Computed values

- YAlSi (Cmcm, #63): DFT (r2SCAN) ΔHf -0.67 eV atom⁻¹
- VO(AsO₄) (C2, #5): r2SCAN+rVV10 net spin moment 0.00 μ_B/atom
- layer of germanium 30 nm thick, doped with 2×10¹⁹ cm⁻³ antimony on a substrate with 1×10¹⁶ cm⁻³ gallium and heat-treated at 780 °C for 0.0135 s: r2SCAN solubilities by mass action, with pair-diffusion equations active surface dopant concentration Ns 1.23 10¹⁹ cm⁻³
- CaGaN (P4/nmm, #129), neutral vacancy on the nitrogen sublattice: r2SCAN+rVV10 total magnetic moment change ΔM upon vacancy formation 0.00 μ_B
- Ag₁₁Sb (Cmcm, #63), (110)-oriented surface: DFT (r2SCAN) specific surface energy 0.81 J/m²
- KTlSiF₆ (F-43m, #216): DFT (r2SCAN) cell volume per atom 15.8 Å³/atom
- (2/3 NC + 1/3 P)/3C-SiC(111) (C face, ε = +3%): hybrid DFT (HSE06) ionization potential 10.3 eV, electron affinity (E_vac − EC) 8.27 eV
- Zr₃AuO (Cmcm, #63): DFT (r2SCAN) net spin moment 0.00 μ_B/atom
- SrAg₂S₂ (I4₁/amd, #141): r2SCAN+rVV10 cell volume per atom 23.3 Å³/atom
- L21 Rh₂CuSn: DFT (PBEsol) ΔHf -0.35 eV atom⁻¹
- MgScAlO₄ (P2/m, #10): DFT (r2SCAN) ΔHf -3.39 eV atom⁻¹
- SnO doped to 10^19.6 cm⁻³ with lithium and grown at 520 °C with the anion chemical potential a fraction 1 of the way from the anion-poor to the anion-rich limit: VASP (PBEsol) (remark: an upper limit) log10 of the compensating charge concentration in cm⁻³ 12
- BiTeCl (P6₃mc, #186): hybrid DFT (HSE06) computed direct band gap 1.84 eV [measured: band gap = 0.77 eV (an absorption edge that doping may raise slightly, at 5 K, by infrared transmission, on thin flakes)]
- CsBi₂F₇ (Pmmn, #59): DD-r2SCANH with spin-orbit coupling energy by which the lowest direct gap exceeds the band gap with the DD-r2SCANH functional 0.00 eV
- SrMgOsO₆ (P-31c, #163): r2SCAN+rVV10 ρ_calc 5.42 g/cc, formation energy with respect to competing phases 38 meV atom⁻¹, cohesive energy (E_coh) 5.27 eV atom⁻¹
- ZrOS (P213): DFT (r2SCAN) net spin moment 0.00 μ_B/atom